First-principles data

Crystal, Symmetry, Case, Theory, Remark, Result, observed
Y4InN3, P63/mmc, (10-13) surface, r²SCAN, perhaps lowered by a distortion, γ_surf 1.48 J/m2, -
PrMnO4, P2_1/c, "(110) surface, slab: large", the study of adsorption in HSE06+D4 (starting from r2SCAN's structures), -, E_ads of OH (HSE06+D4) 2.041 eV, -
Ba3Sc2O7, I4/mmm, -, r²SCAN, with most of the surface rearranged, elongation of the Wulff polyhedron 1; flatness of the Wulff construction 1.12; mean surface energy of the equilibrium morphology 0.59 J/m2; formation energy of a 5 nm nanoparticle -2.942 eV/atom; sphericity of the equilibrium crystal shape 0.874, -
LiCoMnO4, Imma, -, r²SCAN, -, density 4.76 g cm⁻³; energy relative to the most stable decomposition products -36 meV/atom; cohesion energy 4.91 eV/atom, -
Rb2SnO2, P212121, -, r²SCAN, -, volume per atom 24.4 Å³/atom, volume = 24.10 Å³/atom (diffraction)
ScZr2Ni2, C2/m, -, r²SCAN, -, net magnetization 0.00 Bohr magnetons per atom, -
CaMgB2O5, P21/c, -, r²SCAN, -, net magnetization 0.00 Bohr magnetons per atom, -
BaThCl6, P-6, -, "an estimate of Ce³⁺'s light (r2SCAN+U ΔSCF and a learned potential's force constants, scaled to measurement)", -, predicted energy of the 5d–4f luminescence of Ce³⁺ 3.98 eV, -
CsAcHgTe3, Cmcm, -, r2SCAN+rVV10, -, formation energy from the elements -1.27 eV/atom, -
In4(P2S6)3, P2_1/c, -, r2SCAN+rVV10, -, net magnetization 0.00 Bohr magnetons per atom, -
Sr5Ga6O14, P2_1/c, (001) surface, r²SCAN, -, γ_surf 1.08 J/m2, -
Ga27As25N2, P1, -, HSE06, -, volume per atom 21.8 Å³/atom, -